PBE run on Dy3Fe20As6 (#225) finished: a-axis length = 11.78 angstrom
PBE+rVV10L run on B2 NiAl (#221), on the lattice of NiGa finished: net spin moment = 0.00 μB per atom
vdW-DF run on LaScO3 (#140) finished: volume per atom = 13.9 Å3/atom [measured: LaScO3 (Pnma): volume 13.31 Å³/atom (diffraction)]
PBE run on Ge3C (#156) finished: theoretical density = 5.377 g/cm3, average nearest-neighbor distance ⟨d_NN⟩ = 2.150 angstrom, a-axis length = 3.637 angstrom, length of lattice vector c = 6.199 angstrom, average C-site bond length (4 nearest neighbors) = 2.140 angstrom
PBEsol run on RuIn3 (#136), +3% uniaxial strain along [001], other dimensions held (remark: doubtful: the gap is so narrow that the bands may be inverted) finished: reciprocal of the direction-averaged inverse hole effective mass = 0.304 m_0
PBEsol+U run on GdPt3 (Pm-3m) finished: theoretical electronic band gap = 0.00 eV
PBE+D3(BJ) run on ordered GaTe0.25Se0.75 (#156), +2.4% uniaxial strain along [11-20], other dimensions held finished: theoretical electronic band gap = 0.31 eV
rev-vdW-DF2 run on MnFeSe2 (#115), -1.2% biaxial strain in the (001) plane finished: net spin moment = 0.79 μB per atom
rigid-ion Morse (force field) run on MgZnO2 (R3m), -1.2% biaxial strain in the (0001) plane finished: total energy per atom referenced to zero strain = 2.546 meV atom⁻¹, average in-plane stress (tensile positive) = -2.898 GPa
PBE run on bcc Fe finished: a-axis length = 2.833 angstrom, theoretical density = 8.153 g/cm3, average nearest-neighbor distance ⟨d_NN⟩ = 2.454 angstrom [measured: a = 2.866 Å (bcc, 293 K, high-purity iron), density 7.86 g/cm³ (α (bcc))]
PBE run on PbMgSSe (Pmm2) finished: reciprocal of the direction-averaged inverse hole effective mass = 0.336 m_0
PBE+D3(BJ) run on VSe2 (#164), +2.25% shear strain between [11-20] and [1-100] (remark: doubtful) finished: total energy per atom referenced to zero strain = 1.666 meV atom⁻¹
PBE run on Bi2VPO8 (#82) finished: volume per atom = 12.6 Å3/atom
HSE06@PBE run on LiBGeO4 (#82), +1.5% shear strain between [110] and [001] finished: theoretical smallest direct gap = 6.705 eV
rev-vdW-DF2 run on 1T-PtSe2 (P-3m1), +0.75% shear strain between [1-100] and [0001] finished: theoretical electronic band gap = 0.00 eV [measured: PtSe2 (1T, P-3m1): band gap 0.62 eV (film, bilayer, scanning tunneling spectroscopy)]
PBEsol run on MgHgZn4S6 (R3m) finished: reciprocal of the direction-averaged inverse hole effective mass = 0.503 m_0
PBEsol run on ZrMoP (#189), -1.6% biaxial strain in the (0001) plane finished: a-axis length = 6.771 angstrom, length of lattice vector c = 3.462 angstrom, theoretical density = 7.906 g/cm3, average nearest-neighbor distance ⟨d_NN⟩ = 2.548 angstrom, shortest Zr–neighbor distance in the first coordination shell = 2.687 angstrom, longest center-to-vertex distance in the Zr coordination polyhedron = 2.962 angstrom
r²SCAN run on LaMnSi (#129), spins alternating (110) planes finished: N(E) within ~0.4 eV of E_F = 0.666 states/eV per atom, highest spin magnetic moment among all atomic sites = 3.043 μ_B [measured: LaMnSi (P4/nmm): ordered moment 3.27 μB (powder, for Mn, 1.4 K, neutron diffraction)]
PBEsol run on MgCdTe2 (I-42d) finished: bulk modulus B = 39 GPa
PBE run on CuGaCr4S8 (F-43m) finished: a-axis length = 9.976 angstrom, theoretical density = 3.999 g/cm3, average nearest-neighbor distance ⟨d_NN⟩ = 2.334 angstrom [measured: a = 9.907 Å (cubic breathing pyrochlore (A-site ordered spinel), 35 K, powder XRD)]
r²SCAN run on MgSnS2, 2D sheet (remark: doubtful) finished: CBM depth below vacuum = 4.40 eV
PBE run on Au3Cu3In2Sn (P3m1) finished: ΔE_f = 0.00 eV atom⁻¹
PBE+D3(BJ) run on ordered AlP0.25As0.5Sb0.25 (#160) finished: electron band mass = 0.35 m_0
PET-OMAD-S (machine-learned potential) run on ordered Cd0.75Zn0.25Te0.5Se0.5 (#35) finished: volume per atom = 29.5 Å3/atom